rhombohedral H3SBr (R3m, no. 160), ε = +3% along [1-100], all other strain components zero; PBEsol+D4 (remark: without LO-TO splitting); highest optical phonon frequency at Γ: 2029 1/cm
orthorhombic Ti2AgB2 (Cmmm, no. 65); HSE06 (remark: without LO-TO splitting); highest optical phonon frequency at Γ: 895 1/cm
Ti6Sc2O (P-3m1); MACE-MPA-0 (machine-learned potential) (remark: without LO-TO splitting); highest optical phonon frequency at Γ: 458 1/cm
orthorhombic BeZn3S2Se2 (Cmm2, no. 35); PET-OMat-S (machine-learned potential) (remark: without LO-TO splitting); highest optical phonon frequency at Γ: 460 1/cm
cubic BN, shear strain of +1.5% between the [110] and [001] directions; CHGNet 0.3.0+D3(BJ) (machine-learned potential) (remark: without LO-TO splitting); highest optical phonon frequency at Γ: 799 1/cm; vs observed: unstrained BN (zinc blende, F-43m): highest zone-centre phonon 1055 cm⁻¹ (UV Raman)
SrAsH (P21/m); PET-OMat-S (machine-learned potential) (remark: without LO-TO splitting); highest optical phonon frequency at Γ: 1884 1/cm
IrPtAl4 (C2/m); MACE-MPA-0 (machine-learned potential) (remark: without LO-TO splitting); highest optical phonon frequency at Γ: 425 1/cm
orthorhombic GeNb3C3Sn (Pmm2, no. 25); r2SCAN+rVV10 (remark: without LO-TO splitting); highest optical phonon frequency at Γ: 668 1/cm
cubic Fe3Rh (Pm-3m, no. 221); r²SCAN (remark: not the ground state; without LO-TO splitting); highest optical phonon frequency at Γ: 290 1/cm
RbInC2O6 (R-3); r2SCAN+D3(BJ) (remark: without LO-TO splitting); highest optical phonon frequency at Γ: 1418 1/cm
NiAs-type TiS, ε = -3.6% along [1-100], all other strain components zero; PBEsol (remark: without LO-TO splitting); highest optical phonon frequency at Γ: 380 1/cm
trigonal HfMoS3Te (P3m1, no. 156); HSE06+D3(BJ) (remark: doubtful: the cells may be in different spin or electronic states, so their differences needn't come from the stated change; without LO-TO splitting); highest optical phonon frequency at Γ: 468 1/cm